Calculated properties

We ran RPBE on phosphorus pentaselenide (P2$_1$/c) (remark: it relaxed far from the starting structure) and found that its lattice parameter a is 8.129 Å, its unit cell dimension b is 26.357 Å, its lattice parameter c is 7.591 Å and its interaxial angle β is 115.94 deg. We ran BLYP on niobium tin carbide MAX phase and found that its lattice parameter a is 3.337 Å and its lattice parameter c is 13.942 Å. Experimentally, Nb2SnC (P63/mmc) has a = 3.24, c = 13.8 Å (MAX phase). We ran optB88-vdW on AsSeI (P2$_1$/c) and found that its lattice parameter a is 9.061 Å, its unit cell dimension b is 4.002 Å, its lattice parameter c is 13.397 Å and its interaxial angle β is 131.07 deg. When NaCrSi$_2$O$_6$ (C2/c) is calculated with vdW-DF-cx, the lattice parameter a is 9.616 Å, the unit cell dimension b is 8.705 Å, the lattice parameter c is 5.270 Å and the interaxial angle β is 107.09 deg. In the lab, NaCrSi2O6 (C2/c) shows a = 9.579, b = 8.722, c = 5.267 Å (single crystal, 297 K, single-crystal X-ray diffraction, on the paper's own axes). We ran B3LYP on yttrium gallium garnet (Y$_3$Ga$_5$O$_{12}$) and found that its lattice parameter a is 12.385 Å. In the lab, Y3Ga5O12 (Ia-3d) shows a = 12.27 Å (garnet). We ran vdW-DF-cx on chalcopyrite manganese germanium diphosphide and found that its lattice parameter a is 5.490 Å and its lattice parameter c is 10.436 Å. We ran optB86b-vdW on alpha-thorium dicarbide and found that its lattice parameter a is 6.705 Å, its unit cell dimension b is 4.241 Å, its lattice parameter c is 6.692 Å and its interaxial angle β is 103.86 deg. In the lab, it shows a = 6.691, b = 4.231, c = 6.744 Å (monoclinic C2/c, powder, on the paper's own axes). When α-GeTe (R3m) is calculated with r2SCAN+rVV10, the lattice parameter a is 4.172 Å and the lattice parameter c is 10.810 Å. In experiments on it, a = 4.16, c = 10.677 Å (powder XRD). We ran HSEsol on pseudo-hollandite TlCr$_5$Se$_8$ and found that its lattice parameter a is 18.717 Å, its unit cell dimension b is 3.625 Å, its lattice parameter c is 8.962 Å and its interaxial angle β is 105.24 deg. When it is measured, a = 18.699, b = 3.594, c = 8.942 Å (diffraction, on the paper's own axes). We ran HSE06+D3 on scheelite SrWO4 (I41/a) and found that its lattice parameter a is 5.391 Å and its lattice parameter c is 11.802 Å. Experiment gives SrWO4 (I41/a) a = 5.41, c = 11.92 Å (H0_4 type). We ran BEEF-vdW on PbVO$_2$(SeO$_3$)F (Pbca) and found that its lattice parameter a is 8.340 Å, its unit cell dimension b is 13.407 Å and its lattice parameter c is 10.103 Å. In experiments on it, a = 8.147, b = 13.026, c = 9.812 Å (293 K, diffraction, on the paper's own axes). We ran HSE06+D3 on Re$_2$C (P6$_3$/mmc) and found that its lattice parameter a is 2.811 Å and its lattice parameter c is 9.728 Å. In the lab, it shows a = 2.842, c = 9.858 Å (powder XRD).